First-principles data

LaGa<sub>2</sub> (P6/mmm) by PET-OMAD-S (machine-learned potential) → second-order elastic constant C<sub>44</sub> 42.88 GPa, Voigt-Reuss-Hill Poisson ratio ν<sub>VRH</sub> 0.252, polycrystalline longitudinal sound velocity 4.219 km s⁻¹, polycrystalline shear wave velocity 2.430 km s⁻¹, θ<sub>D</sub>^el 282.5 K
ordered Cd<sub>0.5</sub>Zn<sub>0.5</sub>S (P-4m2), at 1 gigapascals by DFT-PBEsol → volumetric change -1.389 %
LaIrSi<sub>3</sub> (I4mm), ε<sub>biax</sub> = +2% in the (001) plane, all other strains zero by DFT-PBEsol → ρ<sub>ph</sub>(300 K) in the ab plane 30.31 micro-ohm cm, 300 K lattice-scattering resistivity along c 27.42 micro-ohm cm, total EPC strength λ 0.412, average distance an electron travels between collisions at 300 K 7.227 nm [experiment: unstrained LaIrSi3 (BaNiSn3-type tetragonal, I4mm): electron–phonon coupling constant = 0.41 (ceramic, by McMillan's formula, McMillan inversion of heat capacity data)]
zinc-blende cadmium telluride by DFT-r2SCAN → theoretical VBM–CBM gap 1.17 eV [experiment: band gap = 1.45 eV (bulk)]